We ran PBEsol on the (100) surface of Mo2CoNi (space group I4/mmm, tetragonal) (7.4 Å film) and found that its vacuum work function is 4.43 eV. We ran r²SCAN on PdIn4 (space group P4/nbm, tetragonal) (remark: doubtful: it includes the strain energy of another functional's geometry) and found that its formation energy from the elements is -0.25 eV per atom. When the (100) surface of Ba2HgSbBi (space group Cmc21) (9.8 Å film) is calculated with SG4, the E_vac − E_VBM is 3.55 eV. We ran PBEsol on Ni3Ge4 (space group C2/m, monoclinic) and found that its electronic density of states near the Fermi level (within about 0.4 eV) is 0.377 states/eV per atom. We ran PBEsol on ordered Cd0.2Hg0.4Zn0.4Te (space group C2, monoclinic) and found that its average volume per atom is 31.6 A^3/atom. We ran PBEsol on Ru2CuAl3 (space group Pmma, orthorhombic) and found that its min. optical phonon freq. at Γ (imag. as negative) is 45.39 cm-1. When the (110) surface of CuIn3 (space group P21/m, monoclinic) (10.6 Å film) is calculated with LDA, the vacuum work function is 4.16 eV. When Fe-site Sc (ScFe) in tetragonal iron disilicide (1 in 8) is calculated with MACE-MPA-0 (machine-learned potential), the substitution energy is 2.02 eV. When a (11-20) film of Ni2CuIn2 (about 8 Å thick (on the ordered crystal's own axes)) is calculated with r²SCAN, the electronic density of states near the Fermi level (within about 0.2 eV) is 0.595 states/eV per atom. We ran HISS on a freestanding sheet of ordered In0.75Ga0.25Se0.75S0.25 and found that its calculated largest energy gap near the Fermi level is 2.698 eV and its calculated HOMO-LUMO gap is 2.698 eV. We ran r²SCAN on Ge-site Sb (SbGe) (site 1 of 5) in Ge5Si7 (space group Pm, monoclinic) (1 in 10) and found that its a is 5.549 angstrom, its unit-cell parameter b is 3.951 angstrom, its unit-cell parameter c is 11.79 angstrom, its ⟨dNN⟩ (dopant site, 4-fold coordination) is 2.602 angstrom and its per-atom volume change ΔV/V0 is 1.735 %. We ran WC on a neutral Sn interstitial (Sn_i) in BaCuSn (space group P63/mmc, hexagonal) (24-atom cell, from the pure elements) (remark: doubtful: it includes the strain energy of another functional's geometry) and found that its formation enthalpy is -0.67 eV. We ran LDA on Zn-site Hg (HgZn) in Cu4Zn4Al (space group I4/mmm, tetragonal) (1 in 12) (remark: doubtful: it includes the strain energy of another functional's geometry) and found that its substitution energy is 0.41 eV. We ran HSE06 on neutral Y on the Sc site (YSc) (site 2 of 2) in YSc3Al2N6 (space group P2/m, monoclinic) (24-atom cell) and found that its calculated largest energy gap near the Fermi level is 1.306 eV and its calculated HOMO-LUMO gap is 1.306 eV. When the (100) surface of V7Rh (space group I4/mmm) (10.4 Å film) is calculated with HSE06, the electronic density of states near the Fermi level (within about 0.2 eV) is 0.642 states/eV per atom. We ran PBEsol on Y-site Lu (LuY) in YPt2Cu (space group I4/mmm, tetragonal) (1 in 8) and found that its electronic density of states near the Fermi level (within about 0.4 eV) is 0.347 states/eV per atom. We ran HISS on Si-site vanadium (site 1 of 2) in β-B3Si (1 in 8) and found that its calculated largest energy gap near the Fermi level is 2.378 eV, its calculated HOMO-LUMO gap is 2.378 eV, its net μ_spin per cell is 1 μ_B and its highest spin moment of any atom is 1.104 μ_B. Experimentally, undoped B3Si (Imma) has a band gap of 2.0 eV (diffuse reflectance). When a neutral Cu vacancy in Ag3CuI4 (space group I-42m) (32-atom cell, from the pure elements) is calculated with HSE06 (remark: doubtful: it includes the strain energy of another functional's geometry), the formation enthalpy is 1.23 eV. When Pb substituting for Ga in MnGaGe (space group P4/nmm) (1 in 8) is calculated with BEEF-vdW (remark: doubtful: it includes the strain energy of another functional's geometry), the substitution energy is 1.72 eV. We ran r²SCAN on neutral Cu in an interstitial position (Cu_i) in InGa6P2As5 (space group Imm2, orthorhombic) (28-atom cell) and found that its maximum host-atom displacement Δr_max is 0.112 angstrom. We ran HSE06 on a neutral Br interstitial (Br_i) in Li5NBr2 (space group Immm, orthorhombic) (40-atom cell) and found that its calculated HOMO-LUMO gap is 1.609 eV, its net μ_spin per cell is 1 μ_B and its highest spin moment of any atom is 0.686 μ_B. When Sr3As2 (space group P-3m1) is calculated with r²SCAN (remark: doubtful: it relaxed to a cell whose proportions differ from the given one's by over 8%), the harmonic average of the effective mass of holes over crystal directions is 0.458 mₑ, the isotropic shear modulus μ (Hill approximation) is 11.94 GPa, the modulus of elasticity (Hill average) is 30.88 GPa, the C11 is 66.43 GPa and the C12 is 31.11 GPa. When a neutral Nb monovacancy (VNb) in NbRhP (space group Pnma, orthorhombic) (24-atom cell, from the pure elements) is calculated with SevenNet-0 (machine-learned potential), the formation enthalpy is 1.07 eV. We ran r²SCAN on Hf6PdGa2 (space group P-62m) and found that its a is 7.834 angstrom, its unit-cell parameter c is 3.349 angstrom, its ρ is 12.28 g/cc, its avg. NN distance rNN is 2.810 angstrom and its separation of the closest pair of atoms is 2.681 angstrom.